When F$_{\mathrm{O}}$ (site 2 of 5) in orthorhombic SiO$_{2}$ [Cmc2$_{1}$] (1 in 16) is calculated with PBEsol (remark: doubtful: the cell isn't fully relaxed), the computed max. energy gap near E$_{F}$ is 4.285 eV and the computed ε(lowest unoccupied) − ε(highest occupied) is 0.154 eV. As measured, undoped SiO2 (amorphous, fused silica) has a band gap of 9.0 eV (298 K).

When a neutral Mg interstitial in Mg7Al [I4/mmm] (40-atom cell, Al-rich) is calculated with PET-OMat-S (machine-learned potential), the formation enthalpy is 1.65 eV.

When orthorhombic In$_{2}$Bi$_{3}$Au$_{3}$ [Pmmm] is calculated with HISS (remark: doubtful: it relaxed to a cell whose proportions differ from the given one's by over 8%), the density of states within about 0.4 eV of the Fermi energy is 0.359 states/eV per atom.

When orthorhombic Al$_{2}$InAsSb$_{2}$(010) [Imm2] (19.4 Å film) is calculated with PBEsol+SOC (remark: doubtful: it includes the strain energy of another functional's geometry), the surface formation energy is 0.62 J/m2.

When Va$_{\mathrm{Ca}}^{×}$ (next to 7 Au, 1 Ca and 6 Sn) in monoclinic Sn$_{2}$Au$_{3}$Ca$_{2}$ [C2/m] (42-atom cell) is calculated with PBEsol, the density of states within about 0.4 eV of the Fermi energy is 0.375 states/eV per atom.

We ran B3PW91 on orthorhombic ZnCdMg$_{2}$O$_{4}$ [Cmmm] and found that its computed energy gap is 2.85 eV.

When rhombohedral Pd$_{4}$W [R$\bar{3}$m] is calculated with PBEsol, the density of states within about 0.4 eV of the Fermi energy is 1.111 states/eV per atom.

We ran MVS on cubic Cr$_{4}$MoNb [F$\bar{4}$3m] and found that its density of states within about 0.4 eV of the Fermi energy is 1.275 states/eV per atom.

We ran r2SCAN on orthorhombic CuAgSr$_{2}$As$_{2}$ [Amm2] and found that its a-axis length is 8.471 Å, its b-axis lattice constant is 4.409 Å, its c-axis length is 7.635 Å, its calculated density is 5.782 g/cm³, its mean NN distance is 2.795 Å and its average bond length from As to its 3 closest atoms is 2.545 Å.

We ran PBEsol on orthorhombic CoFe$_{7}$(110) [Fmmm] (9.9 Å film) (remark: doubtful) and found that its mean NN distance is 2.393 Å, its film thickness measured between the outermost atomic centers is 8.053 Å and its separation of the closest pair of atoms is 2.384 Å.

When Va$_{\mathrm{Ba}}^{×}$ in tetragonal Ga$_{7}$InBa$_{2}$ [P$\bar{4}$m2] (30-atom cell, from the pure elements) is calculated with r2SCAN (remark: doubtful), the formation enthalpy is 3.21 eV.

We ran PET-OMat-S (machine-learned potential) on hexagonal In$_{3}$CuCa$_{3}$Si$_{2}$ [P$\bar{6}$2m] and found that its wavenumber of the lowest-lying optical phonon at the Brillouin zone centre (negative if imaginary) is 79.60 cm-1.

We ran r2SCAN on the (11-20) surface of Mg2Zn3SSe4 [R3m] (4.0 Å film) and found that its computed minimum direct energy gap is 2.891 eV.

We ran PBEsol on the (110) surface of Hf2ZrO [Pnna] (9.4 Å film) and found that its density of states within about 0.2 eV of the Fermi energy is 0.877 states/eV per atom.

We ran AM05 on Sb$_{\mathrm{Se}}$ (next to 2 Cd, 1 Hg and 1 Zn) in orthorhombic Zn$_{2}$Hg$_{3}$Cd$_{3}$Se$_{8}$ [Cmm2] (1 in 16) (remark: doubtful: it includes the strain energy of another functional's geometry) and found that its substitution energy is 1.84 eV.

When rocksalt CdS is calculated with HISS, the computed max. energy gap near E$_{F}$ is 1.692 eV and the computed ε(lowest unoccupied) − ε(highest occupied) is 1.692 eV. Experiment gives CdS (P63mc) a band gap of 2.5 eV.

We ran r2SCAN on Va$_{\mathrm{Pt}}^{×}$ in monoclinic Pd$_{5}$Pt$_{2}$ [C2/m] (28-atom cell, Pd-rich) and found that its formation enthalpy is 1.19 eV.

When an atomically thin sheet of Sn$_{2}$S$_{3}$Te is calculated with HSE06 (remark: doubtful), the ionization energy is 6.06 eV.

When melilite-type CuBa$_{2}$Ge$_{2}$O$_{7}$(100) (8.5 Å film) is calculated with r2SCAN, the total magnetic moment per atom is 0.08 μB/atom.

When orthorhombic Al$_{2}$CuPd$_{2}$Y$_{3}$Mg(010) [Amm2] (12.3 Å film) is calculated with HSE06, the WF is 2.86 eV.

When the (100) surface of RaI4 [P-1] (17.4 Å film) is calculated with PBEsol, the surface formation energy is 0.17 J/m2.

When tetragonal GaNiZr$_{4}$(101) [P4/mcc] (6.1 Å film) is calculated with PBEsol, the surface formation energy is 1.87 J/m2.

We ran PBEsol on the (11-20) surface of ScZrN2 [R-3m] (6.4 Å film) and found that its density of states within about 0.2 eV of the Fermi energy is 0.467 states/eV per atom.

We ran MVS on the (110) surface of MgIr8 [I4/mmm] (11.5 Å film) and found that its WF is 5.18 eV.